Calculated properties

Crystal & Symmetry & Case & Theory & Remark & Result & observed \\
\hline
Ni7Pd5 & Cmmm, no. 65 & - & MACE-MPA-0 (machine-learned potential) & without LO-TO splitting & highest zone-center phonon frequency 249 cm⁻¹ & - \\
Cu2InRhSc4 & R-3m, no. 166 & - & DFT (r2SCAN) & - & calculated band gap 0.00 eV & - \\
Ta5Ti2 & I4/mmm, no. 139 & - & EAM (force field) & - & elastic constant C44 81.42 GPa; Poisson's ratio (Hill average) 0.336; longitudinal speed of sound in a polycrystal 4.224 km/s; transverse speed of sound in a polycrystal 2.099 km/s; elastic Debye temperature 267.7 K & - \\
Mg2HfZrIr2Ga2 & P-4m2 & - & PET-OMat-S (machine-learned potential) & - & shear modulus (Hill average) 40.12 GPa; Young's modulus (Hill average) 108.6 GPa; elastic constant C11 197.2 GPa; elastic constant C12 54.74 GPa; elastic constant C13 115.6 GPa; elastic constant C33 150.9 GPa & - \\
O2Rb5RhSe & P4/mmm, no. 123 & - & DFT (r2SCAN) & - & volume 32.4 Å³ per atom & - \\
NaBa3Ta2O9 & P-3m1 & +5.4% shear strain between [1-100] and [11-20] & CHGNet 0.3.0 (machine-learned potential) & - & energy relative to the unstrained cell 5.505 meV/atom; shear stress 2.164 GPa & - \\
In7Pb5 & Pmm2, no. 25 & +0.75% (001) biaxial strain & DFT (r2SCAN) & - & calculated band gap 0.00 eV & - \\
Co7Al & Fm-3m & - & OFR2 & - & calculated band gap 0.00 eV & - \\
InSeSmTe & R3m, no. 160 & - & DFT-PBEsol & - & net magnetic moment 1.37 μB per atom & - \\
GeSn4Te5 & I4/mmm, no. 139 & uniaxial strain ∥ [001]: +3%, transverse dimensions constant & DFT-PBEsol & - & calculated band gap 0.00 eV & - \\
HfSi4TiZr4 & P4/m, no. 83 & +1% (001) biaxial strain & HSE03 & - & calculated band gap 0.00 eV & - \\
Ag2Ba2O2Se & Immm, no. 71 & - & r2SCAN+D3(BJ) & - & mean electron effective mass 0.25 electron masses & - \\
Cs2H6Si & Fm-3m, no. 225 & - & DFT-PBEsol & - & elastic constant C44 10.10 GPa; Poisson's ratio (Hill average) 0.290; longitudinal speed of sound in a polycrystal 3.057 km/s; transverse speed of sound in a polycrystal 1.663 km/s; elastic Debye temperature 219.2 K & - \\
ZrAl3-type InPd3 & - & - & hybrid DFT (HSE06) & - & calculated band gap 0.00 eV & - \\
Ag3Pt6Ru & P3m1, no. 156 & - & hybrid DFT (HSE06) & - & density of states within about 0.2 eV of the Fermi level 0.639 states/eV per atom & - \\
BiNaO8W2 & C2/m, no. 12 & - & DFT-PBEsol & - & mean electron effective mass 1.29 electron masses & - \\
CoO3Pd & R3, no. 146 & ordered R3 structure with 62% unlike-atom pairs & DFT (r2SCAN) & - & density 7.154 g/cm³; mean distance to the nearest neighbour 1.941 Å; lattice constant a 4.994 Å; lattice constant c 27.51 Å & - \\
CoLu & Cmcm, no. 63 & - & PET-OMat-S (machine-learned potential) & - & volume 18.7 Å³ per atom & - \\
Ni2PtRu3 & Pmma, no. 51 & using the Fe3PtNi2 cell parameters & rSCAN & - & density of states within about 0.4 eV of the Fermi level 1.213 states/eV per atom & - \\
Mn5Ta & P-62m, no. 189 & - & DFT (LDA) & - & density of states within about 0.2 eV of the Fermi level 1.432 states/eV per atom; spin polarisation near the Fermi level -39.01 %; largest spin moment on one atom 2.854 μB & - \\
Br3IMgRb2 & Immm, no. 71 & under an applied pressure of 6 GPa & hybrid DFT (HSE06) & - & lattice constant a 4.989 Å; lattice constant b 5.322 Å; lattice constant c 16.18 Å; density 4.344 g/cm³; mean distance to the nearest neighbour 2.728 Å; shortest distance from I to its first shell of neighbours 2.661 Å & - \\
F4Ge & C2/c, no. 15 & +2% (010) biaxial strain & HSE06+D3 & - & longest distance from F to its first shell of neighbours 1.690 Å; strain normal to the (010) plane -1.193 % & - \\
As2BSc4 & I4/mmm, no. 139 & - & PET-OMAD-S (machine-learned potential) & - & volume 19.0 Å³ per atom & - \\
Si2N2O & Cmc21 & - & SevenNet-0 (machine-learned potential) & - & volume 12.2 Å³ per atom & volume = 11.81 Å³/atom (diffraction) \\